| compound | symmetry | case | theory | remark | result | expt. |
|---|---|---|---|---|---|---|
| B5P6Sc | P-62m, No. 189 | at the lattice parameters of AlB5P6 | GFN1-xTB (tight binding) | - | density of states within about 0.4 eV of the Fermi level 0.496 states/eV per atom | - |
| cubic RbPbBr3 | Pm-3m | - | r2SCAN meta-GGA | - | mean electron effective mass 0.22 electron masses | - |
| titanium oxide TiO2 | P3121, No. 152 | - | r²SCAN+rVV10 | doubtful: it includes the strain energy of another functional's geometry | formation energy -3.2 eV per atom | TiO2 (phase not stated): formation enthalpy -3.264 eV/atom (298 K) |
| niobium phosphide NbP | I41md, No. 109 | - | DFT (PBE) | - | volume 16 Å³ per atom | - |
| Ni3Cu3Sn2 | Pmm2 | +2% biaxial strain in the (100) plane | r2SCAN meta-GGA | - | density of states within about 0.2 eV of the Fermi level 0.504 states/eV per atom; energy relative to the unstrained cell 6.759 meV/atom; mean in-plane stress, positive in tension 4.135 GPa | - |
| ordered Mg0.5Cd0.5Se0.75Te0.25 | P3m1, No. 156 | (0001) biaxial strain, ε = +2.4% | PBE0 | - | calculated smallest direct gap 2.532 eV | - |
| tetragonal BaO2 | - | (110) biaxial strain, ε = +2% | DFT (PBE) | - | lattice constant a 3.850 Å; lattice constant c 7.062 Å; density 5.375 g/cm³; mean distance to the nearest neighbour 1.929 Å; shortest distance from Ba to its first shell of neighbours 2.779 Å; longest distance from Ba to its first shell of neighbours 2.866 Å | unstrained BaO2 (C11, I4/mmm): a = 3.806, c = 6.841 Å; unstrained BaO2 (tetragonal, I4/mmm): density 5.43 g/cm³ |
| ordered ZnS0.75Te0.25 | Cm, No. 8 | at 6 GPa | DFT (PBE) | - | volume 21 Å³ per atom | - |
| ClCu2H3O3 | R-3m, No. 166 | (10-10) biaxial strain, ε = +0.8% | r2SCAN meta-GGA | doubtful: the cell's symmetry or starting geometry may have kept it from a lower structure | volume 11 Å³ per atom | unstrained ClCu2H3O3 (R-3m): volume 10.50 Å³/atom (diffraction) |
| AuCl6Cs2Sb | P4/mmm, No. 123 | - | DFT-LDA | doubtful: the k-mesh, or the interpolation on it, may be too coarse | density of states at the Fermi level 0.178 states/eV per atom | - |
| titanium nickel silicide TiNiSi2 | P4/mmm, No. 123 | - | DFT (PBE) | - | density of states within about 0.2 eV of the Fermi level 0.479 states/eV per atom; mean Fermi velocity 4.087 10⁵ m/s | - |
| NbRu2Ti | Fm-3m | - | rSCAN | - | volume 15 Å³ per atom | - |
| ordered SrHf0.5Ti0.5O3 | Amm2, No. 38 | applied [001]–[100] shear of +3% | r2SCAN meta-GGA | - | energy relative to the unstrained cell 3.440 meV/atom; shear stress 2.807 GPa | - |
| tantalum niobium carbide Ta5NbC6 | Pmmm, No. 47 | (001) biaxial strain, ε = +3% | CHGNet 0.3.0 (machine-learned potential) | - | energy relative to the unstrained cell 16.61 meV/atom; mean in-plane stress, positive in tension 8.372 GPa | - |
| eulytite (Bi4O12Si3) | - | +0.8% strain applied along the [001] axis | DFT (PBEsol) | - | calculated smallest direct gap 4.003 eV | unstrained Bi4O12Si3 (I-43d): optical gap 4.35 eV (single crystal, transmission cut-off wavelength) |
| C2Hf3N3SiZr3 | Cm, No. 8 | +1.6% equibiaxial strain in (001), other strain components zero | DFT-LDA | - | calculated band gap 0.0 eV | - |
| InAlP2 | P3m1 | - | DFT (PBEsol) | - | lowest optical phonon at the zone centre (negative if imaginary) 71.78 cm⁻¹; mean electronic relative permittivity 9.374; long-wavelength refractive index (mean over directions) 3.062 | InAlP2 (alloy, F-43m): refractive index 2.9251 (film, at 1735.21 nm, spectroscopic ellipsometry at 1.735 µm) |
| zinc blende SZn | F-43m, No. 216 | - | PET-OMAD-S+D3(BJ) (machine-learned potential) | - | shear modulus (Hill average) 33.04 GPa; Young's modulus (Hill average) 87.31 GPa; elastic constant C11 107.3 GPa; elastic constant C12 68.49 GPa; elastic constant C44 47.20 GPa | shear modulus 33 GPa (cubic, polycrystal, 293 K, isotropic average from single-crystal data), Young's modulus 74.5 GPa (Cleartran grade), C11 108 GPa (cubic, single crystal, 298 K), C12 65.3 GPa (cubic, 293 K), C44 44.6 GPa (sphalerite, single crystal, 298 K) |
| spinel Al2CdO4 | - | - | DFT-LDA | - | calculated band gap 2.8 eV | - |
| manganese oxide MnO2 | P42nm, No. 102 | - | DFT (PBE) | - | largest spin moment on one atom 2.241 μB | MnO2 (rutile, P42/mnm): ordered moment 2.34 μB (for Mn, neutron scattering) |
| indium aluminum oxide InAlO3 | Imma, No. 74 | - | DFT (PBEsol) | doubtful | shear modulus (Hill average) 106.2 GPa; Young's modulus (Hill average) 270.0 GPa | - |
| CCsNS | Pnma, No. 62 | (001) biaxial strain, ε = +0.5% | PET-OMat-S (machine-learned potential) | - | volume 29 Å³ per atom | unstrained CCsNS (Pnma): volume 26.31 Å³/atom (diffraction) |
| AlBr2N2Nb | Pm, No. 6 | - | PBE+D3(BJ) | - | lattice constant a 5.633 Å; lattice constant b 3.261 Å; lattice constant c 5.664 Å; density 4.931 g/cm³; mean distance to the nearest neighbour 2.188 Å; β of the conventional cell 94.99 ° | - |
| rutile NiF2 | P42/mnm | -1.6% biaxial strain in the (001) plane | DFT (PBEsol) | - | net magnetic moment 0.0 μB per atom | - |